Computed values

ordered Sn$_{0.25}$Si$_{0.75}$O$_{2}$ [Cmmm], under uniaxial strain of +2.4% in the [100] direction by GW (G₀W₀@PBE) → theoretical band gap 5.6 eV
Au$_{2}$In [P6$_{3}$/mmc] by PET-OMAD-S (machine-learned potential) (remark: without LO-TO splitting) → highest zone-center phonon 149 cm⁻¹
rhombohedral Sb [R-3m], -0.5% biaxial strain in the (0001) plane by revPBE+D3(BJ) → volume 29 Å³ per atom; vs measured: unstrained Sb (R-3m): volume = 30.20 Å³/atom (diffraction)
ScCu$_{2}$InO$_{4}$ [P312] by PBEsol → electron effective mass 0.62 electron masses
cubic KPbCl$_{3}$ by LAK → volume 37 Å³ per atom
Y$_{2}$Sc$_{5}$GaN$_{8}$ [P4/mmm], biaxially strained by +1% in the (001) plane by PBEsol → strain normal to the (001) plane -0.576 %
Sr$_{3}$Fe$_{2}$O$_{5}$F$_{2}$ [I4/mmm] by r2SCAN → largest spin moment on one atom 3.900 μB
LaPdGa2 [Cmmm], -1% uniaxial strain along [001] by PBE → longest distance from Ga to its first shell of neighbours 2.608 Å, mean transverse strain 0.270 %
beta-Sn [I4$_{1}$/amd] by r2SCAN → density of states within about 0.2 eV of the Fermi level 0.447 states/eV per atom, mean Fermi velocity 13.27 10⁵ m/s
rock-salt RbH [Fm-3m] by PBEsol (remark: doubtful; without LO-TO splitting) → highest zone-center phonon 431 cm⁻¹
Rb$_{2}$Pd$_{3}$Se$_{4}$ [Fddd], biaxially strained by +1.5% in the (001) plane by PBEsol → volume 27 Å³ per atom
CoNi$_{3}$Si$_{2}$ [Pmc2$_{1}$] by r2SCAN → longest distance from Co to its first shell of neighbours 2.668 Å